Task: estimate the GGA-PBE result for Cu2CoAl in P3m1 (at the lattice parameters of Ir2CoAl).
Answer: electronic density of states near the Fermi level (within about 0.2 eV) 0.737 states/eV per atom, mean Fermi speed 3.197 10⁵ m/s and spin polarization around the Fermi energy -41.57 %

Q: What does GGA-PBE give for a two-dimensional crystal of ZrTiSnTe6?
A: The work function is 5.0 eV.

Task: estimate the r2SCAN+rVV10 result for ZrTi3Si4 in Pm.
Answer: electronic density of states near the Fermi level (within about 0.2 eV) 0.267 states/eV per atom

Task: estimate the PBE+U result for KLa2VO6 in C2/m.
Answer: net spin moment 0.0 μB/atom

Task: estimate the r²SCAN result for CaAuAs in P6_3/mmc.
Answer: lowest optical phonon frequency at Γ (imaginary shown as negative) 26.29 1/cm

Task: estimate the GGA-PBEsol result for NaCuO in I4/mmm (+1% biaxial strain in the (001) plane).
Answer: volume 15 Å^3/atom
Measurements on unstrained NaCuO (I4/mmm) find a volume of 15.27 Å³/atom (diffraction).

Q: What does GGA-PBE give for Ca4PBiO in I4mm (-0.5% biaxial strain in the (100) plane)?
A: The lowest optical phonon frequency at Γ (imaginary shown as negative) is 77.51 1/cm.

Task: estimate the GGA-PBEsol result for orthorhombic ZnSiN2 (under uniaxial strain of -3% in the [010] direction).
Answer: CBM effective mass 0.34 mₑ

Task: estimate the HSE result for Ta2O5 in Cm (+1.5% [100]/[010] shear strain).
Answer: computed minimum direct band gap 4.656 eV
When unstrained Ta2O5 (Amm2) is measured, the band gap is 4.0 eV (powder, diffuse reflectance).

Q: What does GGA-PBE give for Pd2AgRu in Fm-3m?
A: The ΔH_f is 0.3 eV atom⁻¹.

Task: estimate the GGA-PBE result for WTa3O8 in Pmmm (at the lattice parameters of WV3O8).
Answer: electronic density of states near the Fermi level (within about 0.4 eV) 0.466 states/eV per atom

Task: estimate the GGA-PBE result for ZnSn2CuO4 in P4mm.
Answer: crystal density 5.432 g/cm³, nearest-neighbor distance averaged over all atoms 2.094 Å, unit cell dimension a 3.869 Å, c-axis lattice parameter 8.789 Å and ⟨d⟩ from the Cu site to its 2 NNs 2.041 Å

Task: estimate the PBE+U result for AuCrSiO4 in Pnma.
Answer: unit cell dimension a 10.79 Å, cell parameter along the b axis 5.927 Å and c-axis lattice parameter 5.201 Å

Task: estimate the GGA-PBE result for GaBP2 in P-4m2 (remark: doubtful).
Answer: relative permittivity ε_r (electronic contribution, averaged over directions) 10.88

Q: What does GGA-PBE give for a two-dimensional crystal of Ta3S5Te (+1% equibiaxial in-plane strain) (remark: doubtful)?
A: The work function is 5.2 eV.

Q: What does PET-OMat-S (machine-learned potential) give for MgCdSe2 in P3m1 (+1.5% isotropic strain within the (11-20) plane)?
A: The volume is 29 Å^3/atom.

Q: What does GGA-PBE give for TaN in P6_3/mmc (-1.5% isotropic strain within the (11-20) plane)?
A: The volume is 11 Å^3/atom.
In the lab, unstrained TaN (P63/mmc) shows a volume of 9.89 Å³/atom (diffraction).

Task: estimate the GGA-PBEsol result for vacancy-ordered double perovskite Rb2HfCl6 in Fm-3m.
Answer: computed minimum direct band gap 4.086 eV

Q: What does GGA-PBEsol give for SrPd2BiP in I4mm?
A: The volume is 21 Å^3/atom.

Q: What does PBE0 give for CdSeO4 in F-43m (at 1.5 GPa)?
A: The computed band gap E_g is 4.8 eV.

Q: What does LAK give for In2GaAl2Sb5 in Imm2 (remark: doubtful: it includes the strain energy of another functional's geometry)?
A: The ΔH_f is -0.3 eV atom⁻¹.

Task: estimate the GGA-PBEsol result for Cs2LiSbBr6 in Amm2 (remark: doubtful: it includes the strain energy of another functional's geometry).
Answer: ΔH_f -1.6 eV atom⁻¹

Task: estimate the GGA-PBE result for NbZrAlN3 in I4mm.
Answer: ΔH_f -1.2 eV atom⁻¹

Task: estimate the GGA-PBE result for Cu4Zn4AsP3 in P-43m (+1.5% isotropic strain within the (001) plane).
Answer: crystal density 5.922 g/cm³, nearest-neighbor distance averaged over all atoms 2.468 Å, minimum distance from Cu to its nearest neighbors 2.441 Å, longest Cu–X distance (X = first-shell neighbor) 3.012 Å and out-of-plane strain normal to (001) -2.043 %

Q: What does HSE06@PBE give for Ga5AlP6 in P3m1?
A: The computed band gap E_g is 2.3 eV.

Q: What does GGA-PBEsol give for MgCdAlGa3O8 in R3m?
A: The CBM effective mass is 0.26 mₑ.

Task: estimate the r²SCAN result for Sc3Y2Al3N8 in Cm (-2.4% isotropic strain within the (010) plane).
Answer: computed minimum direct band gap 1.352 eV

Q: What does r²SCAN give for MgZnAsCl in P3m1 (at 1.5 GPa)?
A: The volume strain ε_V is -11.79 %.

Q: What does GGA-PBEsol give for cubic RbPbI3 in Pm-3m?
A: The CBM effective mass is 0.16 mₑ.

Task: estimate the PET-OMat-S (machine-learned potential) result for B5Sb3As2 in Imm2.
Answer: lowest optical phonon frequency at Γ (imaginary shown as negative) 103.0 1/cm

Q: What does EAM (force field) give for Fe2Pt3Pd3 in P4mm (+1.6% isotropic strain within the (001) plane)?
A: The volume is 14 Å^3/atom.

Q: What does PET-OMat-S (machine-learned potential) give for Sc5RuN6 in P-3m1?
A: The elastic stiffness constant C44 is 145.9 GPa, the Poisson's ratio ν_H in the Hill approximation is 0.272, the longitudinal wave speed c_L in a polycrystal is 8.387 km s⁻¹, the polycrystalline transverse sound velocity is 4.694 km s⁻¹ and the Debye temperature (elastic) is 696.2 K.